formula	symmetry	case	functional	free-carrier plasma energy [eV]	expt.
SrPb5Sn2	I4/mmm	wavelength: 532, thickness: 10	PBEsol, from the optical spectrum	4.96	-
PbMo2O6	P4/mmm	wavelength: 633, thickness: 10	PBEsol, from the optical spectrum	4.29	-
Zr2Se	Pnnm	-	r2SCAN, from the optical spectrum	2.17	-
LiRhGa2	Fm-3m	-	r2SCAN, from the optical spectrum	7.58	-
Cd7Sb2	R-3m	-	r2SCAN+rVV10, from the optical spectrum	5.93	-
SrCaPt	Pnma	-	r2SCAN, from the optical spectrum	2.50	-
NaTlI	Cmcm	-	r2SCAN+rVV10, from the optical spectrum	4.32	-
LiAl3	I4/mmm	-	r2SCAN, from the optical spectrum	8.56	-
MgAl2Ge3	P2/m	-	r2SCAN, from the optical spectrum	10.04	-
CaTaN2	R-3m	-	r2SCAN+rVV10, from the optical spectrum	5.40	-
Ba5Nb2Pd4	P4/mmm	wavelength: 633, thickness: 10	PBEsol, from the optical spectrum	2.36	-
SrZn2	P6_3/mmc	-	r2SCAN, from the optical spectrum	4.05	-
PtCu4Zn2	Immm	wavelength: 800, thickness: 10	PBEsol, from the optical spectrum	7.40	-
ThPoTe3	P4/nmm	-	r2SCAN, from the optical spectrum	5.40	-
Y4NiCu3Si4	P-6m2	-	r2SCAN, from the optical spectrum	2.85	-
Ca2N (calcium subnitride)	R-3m	-	r2SCAN+rVV10, from the optical spectrum	2.82	plasma energy = 2.78 eV (Drude-Lorentz fit to reflectivity)